First-principles data

GeTeS (space group I212121) | r2SCAN+rVV10 | lowest Γ-point optical vibrational wavenumber: 29 1/cm | highest phonon frequency: 373 1/cm
chalcopyrite AgAlS2 (space group I-42d) | HSE | calculated smallest valence-to-conduction band separation at the same k-point: 3.20 eV [experiment: band gap = 3.19 eV (single crystal, 300 K, thermoreflectance)]
Hf3H2S2 (space group R-3m, no. 166) | GGA-PBEsol | magnetic moment: 0.0 μ_B/atom
CsHgSbSe3 (space group Cc, no. 9) | r2SCAN+rVV10 | ρ: 5.89 g/cm³ | energy relative to competing phases: 12 meV per atom | cohesive energy: 2.71 eV atom⁻¹